We ran r²SCAN on half-Heusler TaCoSn and found that its modulus of rigidity is 96 GPa and its Young's modulus is 243 GPa.
We ran AFQMC on cohesion (against r²SCAN) on CuMg2InS4 (space group I-42m) and found that its cohesive energy correction ΔE_coh from AFQMC is 0.03 eV atom⁻¹.
We ran r²SCAN on HfZn2Sn (space group P4/mmm) and found that its net magnetization is 0.00 μB per atom.
When rhombohedral Bi2Te3 (space group R-3m) (no spin) is calculated with r²SCAN+rVV10, the average volume per atom is 35.2 Å³ per atom. When Bi2Te3 (R-3m) is measured, the volume is 33.87 Å³/atom (diffraction).
When Pd3Si (space group Pnma) (temperature: 300, doping: 20) is calculated with r²SCAN, the complexity factor (n-type, 10²⁰ carriers/cm³, 300 K) is 6.8, the Nv*K* for holes (p = 10²⁰ cm⁻³, T = 300 K) is 3.9 and the two-signed thermopower at 300 K is 0.0 μV K⁻¹.
When chalcopyrite zinc tin arsenide (space group I-42d) is calculated with AFQMC on cohesion (against r²SCAN), the cohesive energy correction ΔE_coh from AFQMC is 0.03 eV atom⁻¹.
We ran r²SCAN on LiLaAlGe2 (space group P3m1) and found that its density is 4.64 g/cc, its energy above the convex hull of competing phases is 133 meV/atom and its DOS at the Fermi level is 0.50 per eV per atom.
When the (0001) face of Ti3NbAl2 (space group P-3m1) is calculated with GGA-PBEsol, the E_vac − EF is 3.55 eV.
When Ti2Ta3B6 (space group Cmmm) is calculated with r²SCAN, the density is 10.27 g/cc, the energy above the convex hull of competing phases is 26 meV/atom, the energy of cohesion is 7.34 eV atom⁻¹ and the DOS at the Fermi level is 0.18 per eV per atom.
We ran r²SCAN on OsGa3 (space group P4_2/mnm) and found that its calculated band gap is 0.89 eV.
We ran r²SCAN+rVV10 on EuHfF7 (space group P21) (remark: the magnetic order is undecided) and found that its largest atomic magnetic moment is 5.86 μB, its magnetic polarization J is 0.50 T and its E(lowest non-FM order) − E(FM) is 0.0 meV per magnetic atom.
When the (11-1) face of NiTeO4 (space group P2_1/c) is calculated with r²SCAN+U, the ionisation energy is 7.57 eV.